DFT results

fluorite calcium fluoride, +2% axial strain in the [110] direction; DFT (LDA); calculated smallest direct gap: 7.159 eV [expt.: unstrained CaF2 (Fm-3m): smallest direct gap 12.1 eV (far-UV reflectance)]
MgHfPdIn (F-43m); DFT-HSE06; density of states within about 0.2 eV of the Fermi level: 0.359 states/eV per atom; shear modulus (Hill average): 29.86 GPa; Young's modulus (Hill average): 81.71 GPa; elastic constant C11: 119.1 GPa; elastic constant C12: 95.27 GPa; elastic constant C44: 54.31 GPa
ZrMoNi2Ge4 (P4mm); DFT-HSE06; formation energy: -0.4 eV/atom
ScAlO3 (R-3); DFT (LDA); electron effective mass: 2.49 m_e
Ti6In2N (P4/mmm); DFT-PBEsol; density of states within about 0.2 eV of the Fermi level: 1.207 states/eV per atom; shear modulus (Hill average): 58.02 GPa; Young's modulus (Hill average): 152.7 GPa; elastic constant C11: 205.2 GPa; elastic constant C12: 121.6 GPa; elastic constant C13: 109.7 GPa
tetragonal silicon disulfide, +0.8% biaxial strain parallel to (110); DFT-r2SCAN; calculated smallest direct gap: 3.736 eV
Si2Ge3C (Imm2); DFT (LDA); Vickers hardness (empirical estimate): 11.72 GPa; longitudinal speed of sound in a polycrystal: 6.758 km/s; transverse speed of sound in a polycrystal: 4.103 km/s; elastic Debye temperature: 523.2 K
diyttrium carbide electride, +1.6% biaxial strain parallel to (0001); BEEF-vdW (remark: without LO-TO splitting); highest zone-center phonon: 360 cm-1